Simulation summary

Within HSE06@PBE, rhombohedral magnesium metagermanate (MgGeO3) (R32, No. 155) (under biaxial strain of -1.6% in the (11-20) plane) is found to have a calculated Eg (direct) of 5.118 eV. Measurements on unstrained MgGeO3 (Pbca) find an optical gap of 5.68 eV (polycrystal, 295 K, diffuse reflectance).

monoclinic Mo4SSe7 (Pm, No. 6) (+2.4% [100] uniaxial strain) was studied in GFN1-xTB (tight binding) (remark: doubtful: it relaxed to a cell whose proportions differ from the given one's by over 8%), where its conduction-band effective mass equals 0.98 m0.

tetragonal Zr2CN (P4/mmm, No. 123) (-1.5% [001] uniaxial strain) was studied in DFT-LDA, where its cell volume per atom equals 12 Å^3/atom.

Within MS2, monoclinic GeSi5N8 (Pm, No. 6) (-3% biaxial strain parallel to (010), zero out-of-plane strain) is found to have a mh* (harmonic average over directions) of 1.010 m0.

Within r2SCAN meta-GGA, orthorhombic Ga7InN8 (Cmmm, No. 65) (with the lattice vectors of Sc7InN8) (remark: doubtful: the gap is so narrow that the bands may be crossed or inverted) is found to have a calculated Eg (direct) of 0.230 eV.

Within DFT-LDA, monoclinic Ta2Nb2V2C5N (Pm, No. 6) (under biaxial strain of +1% in the (001) plane) is found to have a density of states N(E) averaged over approximately EF ± 0.4 eV of 0.458 states/eV per atom.

orthorhombic Cu3TaAs2I2 (Cmm2, No. 35) was studied in DFT (PBE), where its mh* (harmonic average over directions) equals 0.424 m0.

Within SevenNet-l3i5 (machine-learned potential), cubic Cs2ClBr (Fm-3m, No. 225) is found to have a minimum optical phonon frequency ω_min at the Γ point (imaginary modes negative) of 52.84 cm^-1.

hexagonal strontium digallide (SrGa2) (P6/mmm, No. 191) (+1.6% [1-100] uniaxial strain) was studied in PET-OMAD-S (machine-learned potential) (remark: without LO-TO splitting), where its ω_max(Γ) equals 219 cm^-1.

Within DFT (PBEsol), tetragonal WMoO6 (P4/mmm, No. 123) (at 2.5 GPa) is found to have a volumetric strain of -1.034 %.

Mn2Fe3Ni5 (P2/m) (+3% biaxial strain in the (001) plane) was studied in DFT (PBE), where its net spin moment equals 1.9 μ_B/atom.

trigonal Ir3Co7 (P3m1, No. 156) (at 2.5 GPa) was studied in r2SCAN meta-GGA, where its lattice parameter along the a axis equals 2.615 Å, its unit-cell edge length c equals 20.30 Å, its D_calc equals 13.66 g/cc, its mean nearest-neighbor separation equals 2.482 Å, its d_min(Co–first shell) equals 2.412 Å and its distance from cobalt to the furthest atom in its first coordination sphere equals 2.616 Å.

tetragonal Li4Ti2PbSiO10 (P-4m2, No. 115) was studied in SevenNet-l3i5 (machine-learned potential), where its cell volume per atom equals 12 Å^3/atom.

Within DFT (PBEsol), hexagonal Mn3Ir (P63/mmc, No. 194) (under biaxial strain of +1.6% in the (11-20) plane) is found to have a lattice parameter along the a axis of 5.154 Å, a unit-cell edge length c of 4.059 Å, a D_calc of 12.88 g/cc, a mean nearest-neighbor separation of 2.430 Å, a d_min(Mn–first shell) of 2.389 Å and a distance from manganese to the furthest atom in its first coordination sphere of 2.740 Å. When unstrained Mn3Ir (L12 (AuCu3 type), Pm-3m) is measured, the density is 11.07 g/cm³.

Within WC, tetragonal FeCoPt (I4mm, No. 107) (with the lattice vectors of FeCoNi) is found to have a calculated E_gap of 0.0 eV.

Within DFT-LDA, tetragonal CuFe7C2 (P4/mmm, No. 123) (under biaxial strain of -1% in the (001) plane) is found to have a relative change in the (001) interplanar spacing of 0.620 %.

rhombohedral CdFeOS (R3m, No. 160) was studied in DFT (PBEsol), where its net spin moment equals 0.9 μ_B/atom.

Within HSE06 hybrid DFT, trigonal Hg6SeS2Te3 (P31m, No. 157) is found to have a calculated E_gap of 0.0 eV.

Within DFT (PBEsol), a nanosheet of WSeTe (in-plane uniaxial ε = +2%, ⊥ shortest lattice translation) is found to have an ionization potential of 4.9 eV.

rhombohedral Cu2InAlO4 (R-3m, No. 166) was studied in LDA+U, where its conduction-band effective mass equals 0.48 m0.

Within DFT (PBEsol), tetragonal InGa2AlAs4 (P-4m2, No. 115) (-3.6% strain along [100], no Poisson relaxation) is found to have a minimum optical phonon frequency ω_min at the Γ point (imaginary modes negative) of 46.32 cm^-1.

CaCO3 (Pnma) (-0.8% biaxial strain in the (001) plane) was studied in r²SCAN+D3(BJ), where its mh* (harmonic average over directions) equals 2.758 m0.

Within r2SCAN meta-GGA, Co2PtNiSi4 (Pm) (-1% biaxial strain in the (001) plane) is found to have a density of states N(E) averaged over approximately EF ± 0.2 eV of 0.224 states/eV per atom.

Within DFT (PBEsol), tetragonal ScSi2TaO8 (I-4m2, No. 119) (under biaxial strain of -0.75% in the (110) plane) is found to have a strain energy per atom of 1.397 meV atom⁻¹ and an average of the two in-plane principal stresses (tension taken as positive) of -2.639 GPa.